{"formula": "α-trisilicon tetranitride", "case": "Nb_Si center (site 2 of 2), sublattice concentration 1/24", "xc": "HSE06", "remark": "doubtful: the cell isn't fully relaxed", "calculated widest gap near the Fermi level [eV]": 2.591, "calculated gap between filled and empty levels [eV]": 1.673, "net spin moment of the cell [μB]": 1, "largest spin moment on one atom [μB]": 0.479, "lab value": "undoped Si3N4 (P31c): optical gap = 5.6 eV (powder, diffuse reflectance edge)"}
{"formula": "MnTe2S6", "sg": "C2/m", "xc": "BEEF-vdW", "net magnetic moment [μB per atom]": 0.33}
{"formula": "ZrCr2Al4", "sg": "I4/mmm", "case": "neutral Zr_Al center, 28-atom cell, μ_i = μ_i(pure element)", "xc": "GGA-PBEsol", "formation energy [eV]": 1.53}
{"formula": "CaLa3Ti4O12", "sg": "Pm", "case": "F_O center (site 7 of 8), sublattice concentration 1/24", "xc": "r²SCAN", "substitution energy [eV]": 1.06}